First-principles data

NaYbP₂S₆ in P1̄ | PBE+D3 | mean atomic volume 21.4 Å^3/atom
Mg₁₀Si₃O₁₄(OH)₄ in Pnn2 | HSE06+D3 | bulk modulus K 161 GPa; vs expt.: Mg10Si3O14(OH)4 (superhydrous phase B, Pnnm): bulk modulus = 132.2 GPa (300 K, Birch-Murnaghan fit, pressure derivative fixed at 5.8, in situ X-ray diffraction)
Cs₂CuNbSe₄ in Fddd | DFT (r2SCAN) | formation energy -1.18 eV atom⁻¹
chalcopyrite CdSiAs₂, with r2SCAN cell and atomic positions | PBE0 | theoretical lowest direct bandgap 2.02 eV; vs expt.: band gap = 1.6 eV (chalcopyrite, 298 K)
BaLa₂In₂S₇ in Pbam, with r2SCAN cell and atomic positions | r2SCANh | theoretical E_gap 2.32 eV
pyrochlore Y₂Ti₂O₇ | LAK (remark: without LO-TO splitting) | top zone-centre optical mode 776 1/cm
MoF₅ in C2/m | PBE+U (remark: it relaxed far from the starting structure) | spin magnetic moment μS on the molybdenum atom 0.50 μ_B
tetragonal CeC₂ | vdW-DF-cx | mean atomic volume 14.5 Å^3/atom; vs expt.: volume = 16.21 Å³/atom (diffraction)
tetragonal Ni₃P | hybrid DFT (HSE06) | G_iso 74.5 GPa | E (polycrystalline average) 199 GPa | polycrystalline Poisson's ratio ν 0.335 | elastic tensor component C11 286 GPa | elastic tensor component C12 171 GPa | elastic tensor component C13 148 GPa
Sn2Ta2O7 in Fd-3m | AM05 | mean atomic volume 13.6 Å^3/atom; vs expt.: volume = 13.08 Å³/atom (diffraction)
CoPS3 in C2/m | revPBE (remark: it relaxed far from the starting structure) | mean atomic volume 26.1 Å^3/atom
CrOCl in Pmmn | optB88-vdW | elastic tensor component C33 33.7 GPa | elastic tensor component C44 14.3 GPa | elastic tensor component C66 45.6 GPa
Cs₄Ge(P₂Se₆)₂ in Pca2₁ | hybrid DFT (HSE06) (remark: it relaxed far from the starting structure) | theoretical lowest direct bandgap 2.50 eV
stannite-type Cu₂CoSnS₄ | DFT (PBEsol) (remark: the same as without the splitting, since it is a metal in PBEsol) | highest vibrational frequency at Γ including longitudinal-transverse optical splitting 335 1/cm
RbCoF3 in Pm-3m | revPBE (remark: the highest polar mode's) | Γ-point TO mode frequency 289 1/cm
SbAs in R3m | r2SCAN-L | mean atomic volume 27.9 Å^3/atom; vs expt.: SbAs (R-3m): volume = 25.35 Å³/atom (diffraction)
Tl₂Te in C2/c | DFT (r2SCAN) | cell length a 16.057 Å | length of lattice vector b 9.124 Å | unit-cell angle β 99.71 degrees
In₂BP₃O₁₂ in P6₃/m, with r2SCAN cell and atomic positions | an optimally tuned hybrid with spin-orbit coupling | theoretical E_gap 7.97 eV
wurtzite-derived ZnSiN₂ | optB86b-vdW | cell length a 5.257 Å | length of lattice vector b 6.272 Å | cell length c 5.050 Å; vs expt.: a = 5.246, b = 6.28, c = 5.022 Å (powder XRD, on the paper's own axes)
fluorite-type SrCl₂ in Fm3̄m | optB88-vdW | G_iso 14.3 GPa | E (polycrystalline average) 38.3 GPa | polycrystalline Poisson's ratio ν 0.334 | elastic tensor component C11 74.2 GPa | elastic tensor component C12 20.7 GPa | elastic tensor component C13 20.7 GPa; vs expt.: shear modulus = 16.1 GPa (fluorite), Poisson's ratio = 0.313 (fluorite, 300 K, Hill average of single-crystal constants, pulse ultrasonic elastic constants), C11 = 70.2 GPa, C12 = 17.3 GPa (195 K, ultrasonic pulse echo)
LiEuPSe₄ in Ama2 | DFT (r2SCAN) | mean atomic volume 25.7 Å^3/atom
MoPt2-type VPt₂ in Immm | MS2 | formation energy -0.63 eV atom⁻¹; vs expt.: formation enthalpy = -111.6 kJ/mol, or -0.3856 eV/atom (direct synthesis calorimetry at 1473 K)
double perovskite Ba₂NiWO₆ | r2SCANh | Debye characteristic temperature 448 K
brownmillerite Sr₂Co₂O₅ in Ima2 | r2SCAN+D3 | G_iso 48.0 GPa | E (polycrystalline average) 126 GPa | polycrystalline Poisson's ratio ν 0.312 | elastic tensor component C11 157 GPa | elastic tensor component C12 93.1 GPa | elastic tensor component C13 76.6 GPa
Sr₂CdGe₂OS₆ in P4̄2₁m, with r2SCAN cell and atomic positions | G0W0@HSE06 | theoretical lowest direct bandgap 4.61 eV; vs expt.: band gap = 2.95 eV (tetragonal)
CuHg(SeO3)2 in P21/c | PBE0 | mean atomic volume 15.3 Å^3/atom; vs expt.: volume = 14.51 Å³/atom (293 K, diffraction)
Rb3Ta2AsS11 in Cc | PBE0 | mean atomic volume 28.1 Å^3/atom; vs expt.: volume = 25.67 Å³/atom (100 K, diffraction)
AlB2-type ZrB₂ in P6/mmm | vdW-DF3-opt2 | elastic tensor component C33 439 GPa | elastic tensor component C44 257 GPa | elastic tensor component C66 254 GPa; vs expt.: C33 = 436 GPa (hexagonal), C44 = 247.5 GPa (single crystal, 300 K), C66 = 255.4 GPa (single crystal, 300 K, rectangular parallelepiped resonance)
alpha-NbO2 in I41/a | hybrid DFT (HSE06) | cell length a 13.705 Å | cell length c 5.941 Å; vs expt.: a = 13.71, c = 5.985 Å (tetragonal, distorted rutile superstructure, X-ray diffraction)
FeB-type TiB | r2SCAN0 | cell length a 6.065 Å | length of lattice vector b 3.030 Å | cell length c 4.533 Å; vs expt.: a = 6.12, b = 3.06, c = 4.56 Å (diffraction, on the paper's own axes)
U3Si in I4/mcm | vdW-DF3-opt2 | cell length a 5.969 Å | cell length c 8.519 Å; vs expt.: a = 6.03, c = 8.7 Å (SiU3 type)
NbSe₃ in P2₁/m | HSEsol (remark: perhaps far from converged in the k-mesh) | elastic tensor component C33 91.0 GPa | elastic tensor component C44 36.6 GPa | elastic tensor component C66 14.0 GPa